DFT results

1. cubic perovskite rubidium calcium hydride: hybrid DFT (HSE06) volume 19 Å3/atom [measured: volume = 18.80 Å³/atom (diffraction)]
2. Sn3Te2S2 (space group P-1): PET-OMat-S (machine-learned potential) volume 30 Å3/atom
3. CrNa3O4 (space group I-42m): DFT (r2SCAN) volume 15 Å3/atom
4. niobium(IV) sulfide (space group P-6m2): vdW-DF-C09 volume 18 Å3/atom